LDA gives WMoC₂ (space group #164) a lattice parameter a of 2.882 Å and a unit-cell parameter c of 5.682 Å.
PET-OMat-S (machine-learned potential) gives a neutral Sn vacancy in SnSi3Ge4 (space group P-43m) (32-atom cell, from the pure elements) a defect formation energy of 2.3 eV.
RPBE gives SnGeO₄(0 1 0) (space group #65) (film thickness 13.1 Å) an IP of 7.3 eV.
SCAN gives the point defect V_As⁰ (site 2 of 2) in Ga₃PAs₂ (space group #156) (24-atom simulation cell, with respect to the elemental phases) (remark: doubtful: it includes the strain energy of another functional's geometry) a defect formation energy of 3.5 eV.
HSE06@PBE predicts that InGa₃B₂P₆ (space group #156) has a computed maximum bandgap in the neighbourhood of the Fermi energy of 0.913 eV and a computed energy gap between occupied and unoccupied states of 0.913 eV.
GGA-PBEsol predicts that TaTiV2Si8 (space group C222) has a heat of formation of -0.6 eV/atom.
GGA-PBEsol gives cesium strontium bromide (CsSrBr₃) (space group #8) a computed electronic band gap of 4.2 eV.
PET-OMAD-S (machine-learned potential) predicts that TiPtSi2 (space group Pmn21) has a bulk modulus K of 168 GPa.
vdW-DF2 gives Li₃AgH₄F₈ (space group #166) an electron effective mass of 0.68 m_0.
GGA-PBE gives a neutral Mn vacancy in MnB2 (space group P6/mmm) (24-atom cell) a density of states within about 0.4 eV of the Fermi energy of 0.309 states/eV per atom, a spin polarization P close to the Fermi level of 18.41 %, a net magnetic moment of the simulation cell (spin only) of 3.656 μB and a maximum site-projected spin moment of 2.329 μB.
LDA gives a sheet of orthorhombic GeS (space group Pnma) (2 layers) (remark: doubtful) an electron effective mass of 1.39 m_0.
GGA-PBEsol predicts that SnSi₂CGe₂(11-20) (space group #156) (film thickness 7.6 Å) has an E_surf of 1.2 J m-2.
r²SCAN predicts that the point defect O_N (next to 1 Hf and 5 Ti) in HfTi₃N₄ (space group #65) (12.5% O doping) has a lattice parameter a of 6.118 Å, a lattice constant b of 8.648 Å, a unit-cell parameter c of 3.070 Å, a doped-site bond distance d_avg, averaged over the 6 nearest neighbours of 2.269 Å and a change in average atomic volume of 0.694 %.
In experiments on bulk YB2 (P6/mmm), the band gap is 0 eV (metallic, no gap). GGA-PBEsol gives the (11-20) surface of AlB2-type YB2 (space group P6/mmm) (6.5 Å film) a computed electronic band gap of 0.0 eV.
GGA-PBEsol predicts that GeSiO₄(0 1 0) (space group #65) (film thickness 6.1 Å) has an E_surf of 0.9 J m-2.
As measured, Cd0.25Zn0.75S (alloy, P63mc) has a band gap of 3.2 eV (film, optical absorption). GGA-PBE gives CdZn₃S₄(11-20) (space group #156) (film thickness 5.9 Å) a computed min. direct gap of 2.346 eV.
PW91 gives NiCu₄(1 0 0) (space group #12) (film thickness 7.1 Å) a work function Φ of 4.5 eV.
GGA-PBE gives B₂NP (space group #156) a V/N of 9 A^3/atom.
GGA-PBEsol gives the point defect Cd_Hg⁰ in Cd₂HgSeTe₂ (space group #156) (24-atom simulation cell, with respect to the elemental phases) a defect formation energy of -0.5 eV.
PBE+D3(BJ) gives Hf₃ZrP₄I₄ (space group #156) a hole effective mass (harmonic mean over directions) of 1.067 m_0, a modulus of rigidity (Hill average) of 24.31 GPa, an aggregate Young's modulus Y (VRH) of 58.51 GPa, a single-crystal elastic constant C11 of 98.28 GPa, a single-crystal elastic constant C12 of 21.42 GPa and a single-crystal elastic constant C13 of 7.66 GPa.
optB88-vdW predicts that the point defect V_Se⁰ (site 2 of 4) in NbMoS₂Se₂ (space group #156) (36-atom simulation cell, with respect to the elemental phases) (remark: doubtful: it includes the strain energy of another functional's geometry) has a defect formation energy of 2.8 eV.
PET-OMat-S (machine-learned potential) predicts that AuAg(10-11) (space group #166) (film thickness 10.1 Å) has an E_surf of 0.8 J m-2.
LDA gives WMo3Te7S (space group Pm) (remark: doubtful: it includes the strain energy of another functional's geometry) a heat of formation of -0.2 eV/atom.
PET-OMat-S+D3(BJ) (machine-learned potential) predicts that the point defect Se_Te⁰ (site 6 of 8) in Bi₅SbSeTe₈ (space group #1) (30-atom simulation cell, with respect to the elemental phases) has a defect formation energy of -0.2 eV.